Simulation summary

When the (120) surface of perovskite CaMnO3 (space group No. 62) is calculated with r2SCAN+U, the surface energy σ is 1.54 J m-2.
When Li3Be3As2P (space group No. 63) is calculated with Boltzmann equation in r2SCAN, the off-diagonal share of the lattice thermal conductivity at 300 K from r2SCAN Boltzmann transport is 12.46 %, the κ_ph anisotropy (most conductive over least conductive direction) at T = 300 K in r2SCAN is 3.2, the minimum over directions of the r2SCAN lattice thermal conductivity (LTC) at 300 K is 1.19 W/m·K, the mean phonon Γ/ω (r2SCAN, 300 K) is 5.2 % and the average κ_L at 300 K (BTE, r2SCAN) is 2.88 W/m·K.
When AlBO3 (R-3c) is measured, the volume is 7.91 Å³/atom (diffraction). When calcite-type AlBO3 is calculated with HSE, the atomic volume is 7.9 Å³/atom.
We ran r²SCAN on Sc3NbN4 (space group No. 221) and found that its net spin moment is 0.00 Bohr magnetons per atom.